1. Sc<sub>2</sub>CuAgO<sub>4</sub> in C2/m: DFT (PBEsol) electron effective mass 0.66 electron masses
2. thortveitite-type Mn<sub>2</sub>As<sub>2</sub>O<sub>7</sub>, AFM, alternating (100) planes: DFT (PBEsol) magnetic moment 0.00 μB per atom
3. Zr4C in Pm-3m: r2SCAN meta-GGA bulk modulus 129 GPa
4. ordered Sn<sub>0.5</sub>Ge<sub>0.5</sub>S<sub>0.5</sub>Se<sub>0.5</sub> in P2<sub>1</sub>/m, +1% biaxial strain parallel to (001): rev-vdW-DF2 energy relative to the unstrained cell 1.166 meV/atom, mean in-plane stress, positive in tension 0.858 GPa
5. Ni<sub>3</sub>Te<sub>4</sub> in R-3m, 15 GPa: r2SCAN meta-GGA density of states within about 0.2 eV of the Fermi level 0.605 states/eV per atom
6. YSO in P1: BLYP hole mass (harmonic mean over directions) 2.173 m_e, highest zone-centre vibration of the computed cell 626.2 cm⁻¹, energy relative to the Cm order with 82% unlike pairs -132.9 meV/atom
7. MnFe<sub>3</sub> in Pmma, [100] axis strained uniaxially by +1.5%: HSE06 hybrid DFT magnetic moment 2.94 μB per atom
8. WRh<sub>2</sub>Al in P4/mmm: DFT (PBEsol) (remark: without LO-TO splitting) highest zone-center phonon 343 cm⁻¹
9. Ba<sub>2</sub>GeSe<sub>4</sub> in P2<sub>1</sub>/m: GLLB-SC calculated band gap 2.75 eV
10. BeCu<sub>2</sub>I<sub>4</sub> in I-42m: DD-PBE0 calculated band gap 3.80 eV
11. Ca<sub>2</sub>N<sub>2</sub>Br in C2/c: PET-MAD-S 1.6 (machine-learned potential) bulk modulus 47 GPa
12. chalcopyrite CdSiAs<sub>2</sub> in I-42d: SevenNet-l3i5 (machine-learned potential) formation energy -0.14 eV per atom; vs lab value: formation enthalpy = -74.5 kJ/mol
13. Mg<sub>6</sub>AgGa<sub>2</sub> in P-62m: HSE06 hybrid DFT calculated band gap 0.00 eV
14. AgH<sub>2</sub>OCl in Pmma, +2% biaxial strain parallel to (001), zero out-of-plane strain: r2SCAN meta-GGA electron effective mass 0.39 electron masses
15. MnFeNi<sub>6</sub> in P4/mmm: MACE-MPA-0 (machine-learned potential) bulk modulus 200 GPa
16. Ir<sub>5</sub>Co<sub>7</sub> in P3m1: TM (remark: not the ground state; doubtful: it includes the strain energy of another functional's geometry) formation energy 0.07 eV per atom
17. In<sub>4</sub>GaP<sub>4</sub>Bi in R3m, -2% biaxial strain parallel to (0001): r2SCAN meta-GGA density of states within about 0.2 eV of the Fermi level 0.145 states/eV per atom, energy relative to the unstrained cell 7.934 meV/atom, mean in-plane stress, positive in tension -2.292 GPa
18. Mg3CoAu2 in P4/mmm: DFT (PBEsol) volume 15.9 Å³ per atom
19. Li<sub>2</sub>CdSTe in P3m1, +3% biaxial strain parallel to (0001): DFT (PBEsol) hole mass (harmonic mean over directions) 0.448 m_e, energy relative to the unstrained cell 8.215 meV/atom, mean in-plane stress, positive in tension 1.956 GPa
20. orthorhombic perovskite MgTiO3 in Pnma: MACE-MPA-0+D3(BJ) (machine-learned potential) shear modulus (Hill average) 109.9 GPa, Young's modulus (Hill average) 277.2 GPa, Poisson's ratio (Hill average) 0.261, longitudinal speed of sound in a polycrystal 9.192 km/s, transverse speed of sound in a polycrystal 5.224 km/s, elastic Debye temperature 804.9 K; vs lab value: MgTiO3 (R-3): Debye temperature = 687 K (from elastic constants, from the density and sound velocities measured by Liebermann); MgTiO3 (ilmenite structure, R-3): longitudinal speed of sound = 8.38 km/s (polycrystal), transverse speed of sound = 4.49 km/s (polycrystal)
21. Ba<sub>3</sub>Mg<sub>4</sub>Zn<sub>2</sub>Sb<sub>6</sub> in P31m, [11-20] axis strained uniaxially by -2.4%: HSE06 hybrid DFT lattice constant c 8.173 Å, density 4.905 g/cm³, mean distance to the nearest neighbour 2.936 Å, shortest distance from Sb to its first shell of neighbours 2.772 Å, longest distance from Sb to its first shell of neighbours 2.907 Å, mean transverse strain 0.608 %
22. Zr<sub>2</sub>AuGa<sub>3</sub> in R-3m, +2.4% biaxial strain parallel to (11-20): DFT (PBEsol) density of states within about 0.2 eV of the Fermi level 0.538 states/eV per atom, energy relative to the unstrained cell 15.20 meV/atom, mean in-plane stress, positive in tension 5.809 GPa
23. Mn<sub>2</sub>CoPtNi<sub>2</sub> in P4mm: DFT (PBEsol) bulk modulus 174 GPa
24. MoInO<sub>2</sub> in R-3m: PET-MAD-S 1.6 (machine-learned potential) shear modulus (Hill average) 61.49 GPa, Young's modulus (Hill average) 161.8 GPa, elastic constant C11 258.5 GPa, elastic constant C12 159.3 GPa, elastic constant C13 43.36 GPa, elastic constant C33 308.9 GPa